Computed values

Formula  Symmetry  System  Functional  Result  measured
ZrSiN2O  Cm  -  MACE-MPA-0 (machine-learned potential)  G_VRH 50.86 GPa; Young's modulus E in the Hill approximation 127.7 GPa; Poisson's ratio (Hill) 0.255; longitudinal sound speed in the polycrystalline material 6.494 km/s; aggregate shear-wave velocity V_S 3.724 km/s; θ_D from elastic constants 501.7 K  -
PbSe  Fm-3m  under 4 GPa  WC  G_VRH 35.32 GPa; Young's modulus E in the Hill approximation 91.45 GPa; c11 187.5 GPa; c12 17.43 GPa; c44 17.76 GPa; Poisson's ratio (Hill) 0.294  PbSe (Fm-3m) at ambient pressure: shear modulus 25.3 GPa (300 K, from measured sound speeds, ultrasonic pulse-echo), C12 19.3 GPa (300 K), Poisson's ratio 0.29 (300 K, ultrasonic pulse-echo); PbSe (clausthalite, Fm-3m) at ambient pressure: Young's modulus 66.9 GPa; PbSe (rock salt, Fm-3m) at ambient pressure: C11 123.7 GPa (298 K), C44 16.42 GPa (195.8 K)
CuPt-ordered InGaSb2  -  -  MACE-MPA-0 (machine-learned potential)  G_VRH 20.96 GPa; Young's modulus E in the Hill approximation 54.37 GPa; relative energy E_rel (reference: P3m1 structure) 4.22 meV/atom; Poisson's ratio (Hill) 0.297; Vickers hardness (empirical model) 3.165 GPa; longitudinal sound speed in the polycrystalline material 3.669 km/s  -
face-centered cubic Co  -  -  EAM (force field)  G_VRH 59.59 GPa; Young's modulus E in the Hill approximation 160.6 GPa; c11 212.2 GPa; c12 156.4 GPa; c44 98.43 GPa  Young's modulus 199.7 GPa (β (fcc), 298 K), C11 225 GPa (298 K), C12 160 GPa (298 K), C44 92 GPa (298 K); Co (hcp (A3), P63/mmc): shear modulus 79.92 GPa
NaMgLaMoO6  F-43m  -  PET-OMat-S+D3(BJ) (machine-learned potential)  G_VRH 43.71 GPa; Young's modulus E in the Hill approximation 119.2 GPa; c11 258.6 GPa; c12 88.26 GPa; c44 27.01 GPa; Poisson's ratio (Hill) 0.363  -
PbSnCl6  R3  -  PET-OMat-S+D3(BJ) (machine-learned potential)  G_VRH 5.13 GPa; Young's modulus E in the Hill approximation 13.53 GPa; c11 23.97 GPa; c12 13.73 GPa; c13 6.10 GPa; c33 16.67 GPa  -
GaAl3O6  R-3  -  DFT (PBE)  G_VRH 111.3 GPa; Young's modulus E in the Hill approximation 277.2 GPa; c11 405.4 GPa; c12 130.6 GPa; c13 68.48 GPa  -
Ga4SbP3  P-43m  -  DFT (PBEsol)  G_VRH 45.29 GPa; Young's modulus E in the Hill approximation 113.0 GPa; c11 117.4 GPa; c12 53.00 GPa; c44 56.93 GPa  -